Calculated properties

| compound | symmetry | functional | cell volume per atom [Å^3/atom] | expt. |
|---|---|---|---|---|
| Pb$_2$VO$_8$Se$_2$Cl | P2$_1$ | vdW-DF-cx | 16 | volume 15.75 Å³/atom (293 K, diffraction) |
| lead sesquioxide | P2$_1$/c | HSEsol | 15 | volume 15.28 Å³/atom (diffraction) |
| sulvanite-type copper niobium selenide | - | optB86b-vdW | 22 | - |
| chalcopyrite cadmium silicon phosphide | - | rVV10 | 22 | - |
| Mo$_3$Mn$_2$O$_8$ | P6$_3$mc | r2SCAN | 11 | volume 11.50 Å³/atom (diffraction) |
| AuHf$_2$ | I4/mmm | LAK | 21 | volume 20.19 Å³/atom (diffraction) |
| Pd | Fm-3m | LDA | 14 | volume 14.71 Å³/atom (diffraction) |
| L21 GaHfNi$_2$ | - | HSEsol | 13 | volume 13.81 Å³/atom (diffraction) |